First-principles data

crystal & space group & case & theory & remark & result & lab value \\
\hline
B20 cobalt monosilicide & P2₁3 & - & PET-OMAD-S (machine-learned potential) & - & compression modulus 226 GPa & bulk modulus 207 GPa \\
BaPb₂S₃ & P3̄m1 & - & LDA & - & calculated smallest direct gap 0.947 eV & - \\
ordered ZrSe₁.₅Te₀.₅ & P3m1 & - & r²SCAN+D3(BJ) & - & calculated energy gap 0.00 eV & - \\
ScTi₂InC & P4/mmm & - & LDA & - & ΔE_f -0.65 eV per atom & - \\
3R-tantalum disulfide & R3m & -2% biaxial strain in the (0001) plane & r²SCAN+D3(BJ) & without LO-TO splitting & maximum zone-center phonon frequency (no LO-TO splitting) 412 cm⁻¹ & unstrained TaS2 (2H, P63/mmc): highest zone-centre phonon 404 cm⁻¹ (single crystal, 300 K, Raman spectroscopy) \\
ordered Mg₀.₅Zn₀.₅Te & Pmc2₁ & -2.4% biaxial strain in the (100) plane & r2SCAN & - & cell volume per atom 30.4 Å^3/atom & - \\
MgIn2Se4 & P-42m & - & PBEsol & without LO-TO splitting & maximum zone-center phonon frequency (no LO-TO splitting) 292 cm⁻¹ & - \\
SrSi2-type barium disilicide & - & +2.4% biaxial strain in the (001) plane, other dimensions held & r2SCAN & - & average nearest-neighbor distance ⟨d_NN⟩ 2.797 Å; d_min(Si–first shell) 2.486 Å; longest center-to-vertex distance in the Si coordination polyhedron 2.499 Å & - \\
RbHgScF₆ & P312 & - & DD-r²SCANH+SOC & - & calculated energy gap 8.72 eV & - \\
MgRuPtAl & F-43m & - & rVV10 & - & ΔE_f -0.67 eV per atom & - \\
Mg₂Sc₂MoWO₈ & C2/m & at 15 GPa & HSE06 & not the ground state; without LO-TO splitting & maximum zone-center phonon frequency (no LO-TO splitting) 735 cm⁻¹ & - \\
Sc2GaAlN4 & I-4 & - & PBEsol & - & ΔE_f -1.32 eV per atom & - \\
Ti₂Pd₂Au₂InAl & P4̄m2 & - & PET-OMat-S (machine-learned potential) & - & ΔE_f -0.54 eV per atom & - \\
CsK₂TlF₄ & Cm & - & HSE06 & doubtful: it includes the strain energy of another functional's geometry & excess enthalpy over a mechanical mixture of R3m Cs₃TlF₄ and R3m K₃TlF₄ 30.36 meV/atom & - \\
Rb2MgHgF6 & Fm-3m & - & PET-MAD-S 1.6 (machine-learned potential) & - & cell volume per atom 15.7 Å^3/atom & - \\
SrLaAg₂Si₂ & P3̄m1 & - & HSE06 & - & cell volume per atom 24.5 Å^3/atom & - \\